DFT results

| crystal | symmetry | method | calculated VBM–CBM gap [eV] | experiment |
|---|---|---|---|---|
| MgZrPt | F-43m, no. 216 | PBEsol | 0.0 | - |
| NaPt2Se3 | R-3m, no. 166 | HSE06 | 1.2 | - |
| cesium tin chloride (CsSnCl3) | P63/mmc, no. 194 | r2SCAN+rVV10 | 2.6 | CsSnCl3 (cubic perovskite, Pm-3m): band gap = 2.83 eV (powder, 300 K, UV-visible diffuse reflectance) |
| lithium orthoniobate (Li3NbO4) | C2/m, no. 12 | HSE06 | 5.8 | - |
| Nb6B2C | P-31m, no. 162 | r2SCAN | 0.0 | - |
| KCaSb | P4/nmm, no. 129 | HSE06 | 2.2 | - |
| K2BC3N3 | Fdd2, no. 43 | r2SCAN+rVV10 | 2.7 | - |
| Y2BeN2S | R-3m, no. 166 | GW (G0W0 from r2SCAN) | 4.0 | - |
| LiBaCl3 | Imma, no. 74 | HSE06 | 6.0 | - |
| CaMgGe | Pnma, no. 62 | HSE06 | 0.3 | - |
| Li2SiS3 | Imm2, no. 44 | HSE06 | 2.6 | - |
| La2CO | R-3m | r2SCAN | 0.0 | - |